DFT results

compound, space group, case, functional, remark, result, measured
rhombohedral SrPbS₃, #160, -, PBEsol, -, density 5.480 g/cm³; mean distance to the nearest neighbour 2.818 Å; lattice constant a 4.361 Å; lattice constant c 21.58 Å; mean distance from the Pb site to its 6 nearest neighbours 3.071 Å, -
Cu2GaBTe4, I-4, -, PET-OMAD-S (machine-learned potential), without LO-TO splitting, top optical phonon 496 cm-1, -
orthorhombic PdAu, #74, -, PBEsol, -, volume 15.9 Å³/atom, -
monoclinic PtAu, #6, -, PBEsol, -, lattice constant a 5.632 Å; lattice constant b 4.010 Å; lattice constant c 6.260 Å; density 20.46 g/cm³; mean distance to the nearest neighbour 2.785 Å; β of the conventional cell 115.8 °, -
In₃GaTe₂Se₂, -, 2D form, PBE, -, mean electron mass 0.19 m_e, -
tetragonal CoPt₃Ge₂Si₂, #99, on the lattice of CoNi3Ge2Si2, PBEsol, -, mean distance to the nearest neighbour 2.327 Å; mean distance from the Pt site to its 10 nearest neighbours 2.530 Å, -
orthorhombic TaWCN, #25, -, MS2, -, density of states within about 0.2 eV of the Fermi level 0.073 states/eV per atom, -
SiO2, C2/c, -1.5% uniaxial strain along [100], PW91, -, calculated smallest direct gap 5.924 eV, "unstrained SiO2 (P42/mnm): optical gap = 8.75 eV (single crystal, 290 K, optical absorption threshold)"
tetragonal In₆P₃As₂Sb, #115, -, HSE06, -, calculated band gap 0.68 eV, -
Ag2Ga, P-62m, -, r2SCAN, -, volume 16.7 Å³/atom, -
CuAu-ordered AlGaN₂, #115, +2% biaxial strain in the (001) plane, PBEsol, without LO-TO splitting, top optical phonon 660 cm-1, -
tetragonal MnCoAl₂, #123, -, PBEsol, -, energy of formation -0.39 eV/atom, -
C11b TaNi₂, -, at 3 GPa, PBE, -, change in volume -1.404 %, -
orthorhombic Nd₂CoO₄, #69, -, HSE06, not the ground state, net moment 0.00 μB/atom, -
trigonal KRbAl₂Ge₂O₈, #143, "+3% biaxial strain in the (0001) plane, other dimensions held", HSE06, -, calculated band gap 5.14 eV, -
Nd2CuO4, I4/mmm, -, PW91, -, net moment 0.82 μB/atom, -